Compound	Symmetry	System	Method	Remark	Result	measured
Cs2PdSe8	#142	-	SCAN	-	mean atomic volume 34.0 Å³/atom	-
rhombohedral CsGeBr3	R3m	-	HSEsol	-	computed VBM–CBM gap 1.56 eV	-
C15 CaAl2	Fd-3m	-	PBE+D3	-	lattice constant a 7.900 angstrom	a = 8.038 Å (Cu2Mg type)
NaAlGe	P4/nmm	-	hybrid DFT (HSE06)	-	computed VBM–CBM gap 0.00 eV	-
lacunar spinel GaS8V4	#216	-	DFT (PBE)	-	isotropic modulus of rigidity 45.8 GPa; isotropic modulus of elasticity E 114 GPa; Poisson's ratio of a randomly oriented polycrystal 0.245; elastic stiffness constant C11 124 GPa; elastic stiffness constant C12 49.4 GPa; elastic stiffness constant C13 49.4 GPa	-
caesium tetrachlorocuprate	#62	-	r²SCAN0	-	isotropic modulus of rigidity 4.56 GPa; isotropic modulus of elasticity E 12.3 GPa; Poisson's ratio of a randomly oriented polycrystal 0.351; elastic stiffness constant C11 23.9 GPa; elastic stiffness constant C12 7.2 GPa; elastic stiffness constant C13 10.6 GPa	-
EuF3	Pnma	-	r²SCAN+D3	-	lattice constant a 6.632 angstrom; unit cell dimension b 7.000 angstrom; lattice constant c 4.350 angstrom	a = 6.623, b = 7.018, c = 4.396 Å (293 K, X-ray diffraction, on the paper's own axes)
filled skutterudite CeFe4P12	Im-3	-	r²SCAN+D4	-	net magnetization 0.00 μB per atom	-
zinc aluminate spinel	-	-	optB88-vdW	-	formation energy per atom -2.91 eV/atom	formation enthalpy -493.6 kcal/mol (gahnite, 298 K)
β-gallium monosulfide	#194	-	r²SCAN, Reuss's bound, as under hydrostatic pressure	-	bulk modulus 14 GPa	bulk modulus 37 GPa
lanthanum zirconium oxide	#227	-	r²SCAN, Reuss's bound at 300 K	-	bulk modulus 163 GPa	bulk modulus 171 GPa (pyrochlore, 298 K, value for fully dense material, ultrasonic pulse-echo)
BaHgS2	#26	-	r²SCAN+rVV10, corrected for spin-orbit coupling	-	formation energy per atom -1.41 eV/atom	-
O21Pb4Se6V2	#43	-	HSE06+D3	-	mean atomic volume 14.8 Å³/atom	volume 15.07 Å³/atom (296 K, diffraction)
CeK2O8P2	#141	-	DFT (PBE)	-	formation energy per atom -2.58 eV/atom	-
lithium zinc orthophosphate	#9	r2SCAN-D4 optimized structure	DFT (r2SCAN)	of the electrons alone, at long wavelengths	refraction index 1.61; birefringence 0.0112	-
elemental silicon	-	-	PBE+D3	-	highest Γ phonon frequency (with NAC) 517 cm^-1	zone-centre LO phonon 520 cm⁻¹ (diamond, degenerate with TO, Raman)
calcite-type vanadium(III) borate	-	-	BLYP	-	computed VBM–CBM gap 0.00 eV	-
barium chromate(V)	#166	-	PBE+D3	-	lattice constant a 5.746 angstrom; lattice constant c 21.359 angstrom	a = 5.745, c = 21.388 Å (296 K, diffraction)
C15 LuRh2	#227	-	DFT (r2SCAN)	-	mean atomic volume 17.0 Å³/atom	volume 17.04 Å³/atom (diffraction)
Li2GeO3	Cmc21	-	rev-vdW-DF2	-	mean atomic volume 10.8 Å³/atom	volume 10.66 Å³/atom (diffraction)
monoclinic lithium zirconium oxide	-	-	revPBE+D3	-	lattice constant a 5.252 angstrom; unit cell dimension b 9.015 angstrom; lattice constant c 5.321 angstrom; β angle 110.69 degrees	a = 5.427, b = 9.031, c = 5.423 Å (powder X-ray diffraction, on the paper's own axes)
zinc-blende GaAs	F-43m	-	hybrid DFT (HSE06)	-	lattice constant a 5.681 angstrom	a = 5.64 Å (298 K)
zinc-blende CdSe	F-43m	-	r²SCAN+D3	-	elastic stiffness constant C33 64.6 GPa; elastic stiffness constant C44 22.2 GPa; elastic stiffness constant C66 22.2 GPa	-
neodymium orthovanadate	#141	-	HSE06+D3	without LO-TO splitting	highest Γ-point phonon frequency 939 cm^-1	highest zone-centre phonon 871 cm⁻¹ (zircon, single crystal, 298 K, A1g, highest Raman-active mode)